DFT results

Calculations on hexagonal V3AsTe3 in P63/m with r²SCAN yield a cell volume per atom of 24 Å3/atom. Calculations on hexagonal V3S4 (trivanadium tetrasulfide) in P63/m (spin-paired calculation) with r2SCAN+rVV10 yield a cell volume per atom of 16 Å3/atom. Measurements on V3S4 (P63/m) find a volume of 16.91 Å³/atom (170 K, diffraction). Calculations on tetragonal Li2SrGeSe4 in I-42m with HSE06+D3 yield a cell volume per atom of 23 Å3/atom. With r²SCAN, we obtain for LaAu7Zn5 in Imm2 a cell volume per atom of 17 Å3/atom. With HSE, we obtain for orthorhombic K2Mg3SiP4 in C222 a cell volume per atom of 24 Å3/atom. Calculations on trigonal Ta2NiS4 in P-3m1 with r2SCAN+rVV10 yield a cell volume per atom of 17 Å3/atom. With r²SCAN, we obtain for L12 Mg3In in Pm-3m a cell volume per atom of 22 Å3/atom. Calculations on tetragonal HfZn4 in I4/m with r²SCAN yield a cell volume per atom of 16 Å3/atom. Calculations on hexagonal Ca3La2Pb3 in P63/mcm with r²SCAN yield a cell volume per atom of 35 Å3/atom. Calculations on monoclinic Ba2Zn2(PO4)2(SeO3) in P21/c with r²SCAN yield a cell volume per atom of 15 Å3/atom. With r²SCAN, we obtain for monoclinic Y2Hf2N3 in C2/m a cell volume per atom of 15 Å3/atom. Calculations on hexagonal PrPdSb in P63/mmc with r²SCAN yield a cell volume per atom of 25 Å3/atom.